Calculated properties

Li2Si3O7 in Cmc21, #36 / r²SCAN / calculated band gap 6.10 eV
Mo4SiO8 in F-43m, #216 / r2SCANh / calculated band gap 1.84 eV
gadolinium tungsten oxide (Gd2WO6) in P212121, #19 / HSE06 / calculated band gap 4.95 eV
Ca4Ta2O9 in P-3c1 / G0W0 with spin-orbit coupling / calculated band gap 6.99 eV
beryllium cobalt oxide (BeCo2O4) in Fd-3m, #227 / r2SCAN+U / calculated band gap 2.73 eV
indium oxide (In3O4) in Fd-3m, #227 / r2SCAN+rVV10 / calculated band gap 0.00 eV
LuBO3 in Imma, #74 / PBE0 / calculated band gap 5.14 eV
calcium aluminum carbide (CaAlC) in R-3m, #166 / r²SCAN / calculated band gap 0.00 eV
Ba3Y4O9 in R3 / DD-RSH-CAM with spin-orbit coupling / calculated band gap 6.42 eV; vs lab value: band gap 5.59 eV (powder, diffuse reflectance)
gallium aluminum selenide (GaAlSe3) in Pnma, #62 / DD-r2SCANH with spin-orbit coupling / calculated band gap 3.17 eV
Sr2PbO4 in Pbam / HSE06 / calculated band gap 2.62 eV; vs lab value: optical gap 1.75 eV (roughly, at room temperature, by diffuse reflectance, on a powder)
rock-salt GaN in Fm-3m / r²SCAN / calculated band gap 1.16 eV; vs lab value: GaN (adamantine): band gap 3.4 eV (300 K)